First-principles data

Compound & Symmetry & System & Method & Remark & Result & experiment \\
\hline
Ba1 Hf2 O6 Sr1 & Fm-3m & - & GGA-PBEsol & - & volume 14.1 Å^3/atom & - \\
Ba1 O6 Sr1 Zr2 & P4/mmm & +3.6% biaxial strain in the (001) plane & LDA & - & calculated energy band gap 2.81 eV & - \\
La1 O3 Sc1 & P2$_{1}$/m & - & GGA-PBE & - & calculated energy band gap 3.92 eV & La1 O3 Sc1 (Pnma): band gap 6.0 eV (onset of optical conductivity) \\
Ni1 O4 W1 & P2/c & -0.75% biaxial strain in the (001) plane & GGA-PBE & - & magnetization M 0.33 μB/atom & - \\
Mg2 O3 Zn1 & Immm & - & GW (G₀W₀@PBEsol) & - & calculated smallest direct gap 5.173 eV & - \\
O8 Si3 Zr1 & C222 & - & HSE06 & - & calculated energy band gap 6.00 eV & - \\
CdZnO2 & R3m & +2% biaxial strain in the (0001) plane, other dimensions held & GGA-PBE & without LO-TO splitting & highest phonon wavenumber at q = 0 (without LO–TO splitting) 486 1/cm & - \\
Ag1 Br1 & Cmcm & - & GGA-PBE & - & conduction-band effective mass 0.18 mₑ & Ag1 Br1 (Fm-3m): electron mass 0.287 m_e \\
Ba2 O6 Ti1 Zr1 & P4/mmm & at 8 GPa & r²SCAN & - & conduction-band effective mass 0.63 mₑ & - \\
WV3O8 & Cmmm & - & HSEsol & - & maximum site-projected spin moment 1.432 Bohr magnetons & - \\
H1 O1 Sc1 & Fddd & on the lattice of InOH & HSE06 & - & calculated energy band gap 3.09 eV & - \\
Ga2 Se2 Te1 & - & ultrathin sheet, on the lattice of Sb2Se2Te & GGA-PBEsol & doubtful & work function φ 5.91 eV & - \\
Al1 Hf1 & P-6m2 & +2% uniaxial strain along [1-100] & vdW-DF-cx & - & volume 19.4 Å^3/atom & - \\
Hf1 O6 Pb2 Zr1 & Pm & - & LDA & doubtful: it includes the strain energy of another functional's geometry & formation energy from the elements -2.92 eV/atom & - \\
ScBN2 & Pmmn & on the lattice of AlBN2 & rev-vdW-DF2 & - & calculated smallest direct gap 1.094 eV & - \\
Cr1 Te2 & - & ultrathin sheet, -1.6% uniaxial strain along a shortest lattice vector & GGA-PBEsol & - & magnetization M 0.80 μB/atom & - \\
Ti3Ga & Fm-3m & - & GGA-PBE & doubtful: it includes the strain energy of another functional's geometry & structural energy difference relative to the P63/mmc form 127.8 meV atom⁻¹ & - \\
Ba2 O6 Ru1 Zr1 & Fm-3m & - & HSE06 & - & calculated energy band gap 0.00 eV & - \\
ordered Ge$_{1.5}$Si$_{1.5}$N$_{4}$ & Pm & +1% biaxial strain in the (100) plane & GGA-PBE & doubtful & strain energy 2.223 meV atom⁻¹ & - \\
Au1 Cd1 & P-6m2 & - & CHGNet 0.3.0 (machine-learned potential) & doubtful: it relaxed to a cell whose proportions differ from the given one's by over 8% & C11 47.66 GPa; C12 52.29 GPa; C13 77.38 GPa; C33 144.7 GPa; C44 8.37 GPa & - \\
ordered SnS$_{1.6}$Se$_{0.4}$ & P-3m1 & P-3m1 order with 20% unlike pairs & MACE-MPA-0+D3(BJ) (machine-learned potential) & - & lowest zone-center optical phonon frequency (negative if imaginary) 15.03 1/cm & - \\
BaFe2P2O8 & P-1 & +0.8% uniaxial strain along [010] & SevenNet-l3i5 (machine-learned potential) & - & volume 13.0 Å^3/atom & - \\
Al1 Ga3 N8 Y4 & P3m1 & - & PET-OMat-S (machine-learned potential) & - & bulk modulus K 123 GPa & - \\
C2 Ga1 In1 Mn6 & P4/mmm & -3% biaxial strain in the (001) plane & TPSS & - & magnetization M 0.97 μB/atom & - \\
InGa2P3 & C2221 & - & HSE06@PBE & - & calculated energy band gap 2.10 eV & - \\
Ge4 Hf1 N8 Si1 & C2/m & -2.25% uniaxial strain along [001] & GGA-PBEsol & - & longest N–neighbour distance in the first coordination sphere 2.112 Å; mean lateral strain ε$_{lat}$ 0.503 % & - \\
SnSiGe2O8 & P-1 & - & GGA-PBE & - & volume 10.0 Å^3/atom & - \\
monoclinic Ba$_{2}$BiTaO$_{6}$ & - & - & GGA-PBE & - & unit-cell parameter a 10.56 Å; cell length b 6.107 Å; cell length c 6.166 Å; ρ$_{calc}$ 7.774 g/cm3; mean distance to the closest neighbouring atom 2.193 Å; β (conventional cell) 125.2 ° & - \\
Ge2 Hf1 Pt1 & Pmn2$_{1}$ & +2% biaxial strain in the (001) plane & r²SCAN & - & unit-cell parameter a 3.880 Å; cell length b 5.917 Å; cell length c 6.327 Å; ρ$_{calc}$ 11.86 g/cm3; mean distance to the closest neighbouring atom 2.626 Å; shortest Ge nearest-neighbour distance 2.579 Å & - \\
rutile TiO$_{2}$ & - & -1% uniaxial strain along [100] & GGA-PBE & - & volume 10.6 Å^3/atom & unstrained TiO2 (P42/mnm): volume 10.41 Å³/atom (diffraction) \\
cotunnite HfO2 & Pnma & -0.75% biaxial strain in the (100) plane & HSE06@PBE & - & calculated energy band gap 5.07 eV & HfO2 (phase not stated): band gap 6.0 eV (gate dielectric) \\
Cu1 N2 Ti1 Tl1 & P-4m2 & - & r²SCAN & - & DOS near E$_{F}$ (about ±0.2 eV) 0.217 states/eV per atom & - \\